ScTiTaO6 in C2/m | DFT-PBEsol | heat of formation -3.19 eV/atom
Ra2PdZrO6 in R3m | DFT (r2SCAN) | total (electronic + ionic) dielectric constant 21.9
CdLi2Se2 in P3m1, #156 | r2SCAN+rVV10 | inverse effective permittivity 1/ε(∞) − 1/ε(0) for cooling by polar phonon emission 0.1139
ScTm3Te6 in Fdd2, #43 | DFT (r2SCAN) | density ρ 6.66 g cm⁻³ | signed distance to the hull of all other phases (positive above) 8 meV per atom
TaCo2CsSe6 in Cm, #8, no spin | DFT (r2SCAN) | atomic volume 27.9 Å^3/atom
TlBC4N4 in I4_1/a, #88 | hybrid DFT (HSE06) | computed energy band gap 6.20 eV
corundum-type Ga2O3 | DFT (r2SCAN) | heat of formation -2.07 eV/atom [observed: Ga2O3 (C2/m): formation enthalpy -1105 kJ/mol]
Ruddlesden–Popper TiLaKO4 | at 0 K, the Pockels tensor | largest component of the clamped Pockels tensor 0.00 pm/V | largest clamped electro-optic figure of merit n³r/ε with ε along the field 0.00 pm/V | maximum clamped electro-optic figure of merit n³r 0.0 pm/V
NiSeO4 in Cmcm, #63 | hybrid DFT (HSE06) | computed smallest valence-to-conduction band separation at the same k-point 4.74 eV
Al2Ga2Sr in I4/mmm, #139 | DFT (r2SCAN) | atomic volume 20.9 Å^3/atom
Li3CrF6 in Fm-3m | r2SCAN+U | atomic volume 11.0 Å^3/atom
LaRh3B2 in P6/mmm | r2SCAN+rVV10 | computed energy band gap 0.00 eV [observed: band gap 0 eV (a metal, no gap)]
In3Sr in Pm-3m, #221, wavelength: 532, thickness: 10 | DFT-PBEsol | C*ab 4 | solar absorptivity of a planar surface 18 % | visible light transmission (VLT) at 10 nm film thickness 28 % | spectral width of the hyperbolic region 0.00 eV | variation of reflectance R with polarisation at 532 nm 0 points
AgTeS in Pmn21 | DFT (r2SCAN) | density ρ 6.03 g cm⁻³ | signed distance to the hull of all other phases (positive above) 36 meV per atom | cohesion energy 2.74 eV/atom | density of states at the Fermi energy 0.44 per eV per atom
Hf2Cl7 in C2, #5 | r2SCAN+rVV10 | net magnetic moment μ 0.00 μ_B/atom
rock-salt SnSb | linear response in PBEsol | electron-phonon coupling parameter λel-ph 0.59 [observed: SnSb (alloy, R-3m): electron–phonon coupling constant 0.52 (by McMillan's formula, inverted McMillan formula)]
ordered TaTe0.5Se0.5 in P-6m2, #187 | optB86b-vdW | atomic volume 19.4 Å^3/atom
Ti2NaN3 in P-3m1, #164 | DFT-PBEsol | atomic volume 10.4 Å^3/atom
VW in Imma | DFT (r2SCAN) | density ρ 13.44 g cm⁻³ | signed distance to the hull of all other phases (positive above) -1 meV per atom | cohesion energy 6.40 eV/atom | density of states at the Fermi energy 0.83 per eV per atom
NiNa2P2 in Cmcm, #63 | DFT (r2SCAN) (remark: without LO-TO splitting) | highest Γ-point phonon frequency 497 cm-1
AlYCaO4 in Cmcm, #63 | DFT (r2SCAN) | atomic volume 11.2 Å^3/atom
Li2CO3 in Cmc2_1, #36 | DFT (r2SCAN) | heat of formation -2.00 eV/atom [observed: Li2CO3 (C2/c): formation enthalpy -1215.9 kJ/mol (298 K)]
Al3ZnPd4 in P4/mmm, #123 | r2SCAN, from the optical spectrum | free-carrier plasma energy 7.58 eV
InSe in R-3m, #166 | DFT (r2SCAN) | ion-clamped dielectric constant (r²SCAN) 7.14 [observed: InSe (layered, R3m): electronic permittivity 7.34 (in the basal plane, reflectivity)]
AuNbZr2 in P4_2/mmc, #131, wavelength: 633, thickness: 10 | DFT (r2SCAN) | smallest eigenvalue of the plasma frequency tensor 2.84 eV | reflectance at 633 nm 68 % | plasmonic figure of merit −ε′/ε″ at 633 nm 0.40 | CIELAB lightness 85 | CIE a* -1 | colour coordinate b* 3
Bi3LaLi4 in P4/mmm, #123, element: Bi | DFT-PBE | Vzz(Bi) 71.75 10²¹ V/m² | EFG asymmetry parameter η at Bi 0.00 | quadrupolar coupling constant CQ of ²⁰⁹Bi 732.11 MHz | highest nuclear quadrupole resonance frequency of ²⁰⁹Bi 122.02 MHz
CsSbB6O12 in R3 | hybrid DFT (HSE06) | computed smallest valence-to-conduction band separation at the same k-point 6.84 eV
SnAuSb7 in P3m1, #156 | DFT (r2SCAN) | atomic volume 29.1 Å^3/atom
Tl2Ba2O3 in I213 | DFT (r2SCAN) | atomic volume 21.1 Å^3/atom
α-Li3N | DFT (r2SCAN) | density ρ 1.33 g cm⁻³ | signed distance to the hull of all other phases (positive above) -252 meV per atom | cohesion energy 2.83 eV/atom [observed: density 1.27 g/cm³ (hexagonal, 298 K)]
BaMnGe in P4/nmm | hybrid DFT (HSE06) | computed energy band gap 0.00 eV
infinite-layer NiLaO2, double counting: following, kelvin: 600 | PBEsol+DMFT at 600 K | magnetic-ion share of the DMFT DOS at the gap edge where that share is smaller (0 if gapless or if a wide band sets the gap) 0.0 %